Compound & Space group & Case & experiment & Method & Remark & Result \\
\hline
lanthanum bismuthide (LaBi) & Fm$\bar{3}$m, No. 225 & at the lattice parameters of LaSb & - & revPBE & - & average DOS within approximately ±0.2 eV of the Fermi level 0.147 states/eV per atom \\
Ge$_{2}$Si & Imm2, No. 44 & - & - & r²SCAN & doubtful & average electron effective mass 0.26 m₀ \\
AlRhLi$_{2}$ & F$\bar{4}$3m, No. 216 & - & - & GGA-PBE & - & average DOS within approximately ±0.2 eV of the Fermi level 0.332 states/eV per atom; average Fermi velocity 7.825 10⁵ m/s \\
Hf2SSe3 & P3m1 & -2% biaxial strain in the (0001) plane & - & PBE+D3(BJ) & - & mean atomic volume 22.8 A^3/atom \\
MoSnS$_{4}$ & P$\bar{6}$m2, No. 187 & - & - & vdW-DF-C09 & - & lowest zone-center optical phonon frequency (negative if imaginary) 41.47 cm⁻¹ \\
rhombohedral ordered InTe$_{0.125}$S$_{0.125}$Se$_{0.75}$ & R3m & (0001) biaxial strain, ε = -3% & - & PBEsol+D3(BJ) & - & calculated E$_{gap}$ 0.83 eV \\
TaK$_{2}$SbO$_{6}$ & R$\bar{3}$, No. 148 & at the lattice parameters of Ag$_{2}$TaSbO$_{6}$ & - & HSE06@PBE & - & calculated E$_{g}$^dir 4.869 eV \\
NiCo$_{2}$RuSi$_{8}$ & C2/m, No. 12 & - & - & SevenNet-0 (machine-learned potential) & - & bulk modulus B$_{0}$ 150 GPa \\
cubic FeKRb$_{2}$F$_{6}$ & - & - & volume = 17.44 Å³/atom (293 K, diffraction) & MACE-MPA-0+D3(BJ) (machine-learned potential) & - & mean atomic volume 17.9 A^3/atom \\
thortveitite-type indium disilicate & - & +2% (001) biaxial strain & - & GGA-PBEsol & - & strain energy 5.765 meV atom⁻¹; ⟨σ$_{∥}$⟩ (tension positive) 3.934 GPa \\
Hf$_{2}$Co & Fm$\bar{3}$m, No. 225 & - & - & GGA-PBE & - & average DOS within approximately ±0.2 eV of the Fermi level 0.878 states/eV per atom; average Fermi velocity 3.405 10⁵ m/s; G$_{VRH}$ 24.07 GPa; Hill Young's modulus E$_{H}$ 67.86 GPa; C$_{11}$ 230.5 GPa; C$_{12}$ 72.35 GPa \\
Pd$_{2}$Au & P$\bar{3}$m1, No. 164 & - & - & EAM (force field) & - & lowest zone-center optical phonon frequency (negative if imaginary) 58.81 cm⁻¹ \\
alpha-cristobalite silica & - & - & volume = 14.11 Å³/atom (10 K, diffraction) & GGA-PBEsol & - & mean atomic volume 14.7 A^3/atom \\
CdPbTe$_{2}$ & P3m1, No. 156 & - & - & SevenNet-l3i5 (machine-learned potential) & - & mean atomic volume 42.0 A^3/atom \\
AlCu & P4/mmm & -2% biaxial strain in the (110) plane & - & GGA-PBE & without LO-TO splitting & highest optical phonon frequency at Γ 266 cm⁻¹ \\
LiMgAuSn & F-43m & on the lattice of LiMgPdSn & - & GGA-PBEsol & - & average DOS within approximately ±0.2 eV of the Fermi level 0.147 states/eV per atom; G$_{VRH}$ 29.81 GPa; Hill Young's modulus E$_{H}$ 81.58 GPa; C$_{11}$ 113.3 GPa; C$_{12}$ 98.53 GPa; C$_{44}$ 67.98 GPa \\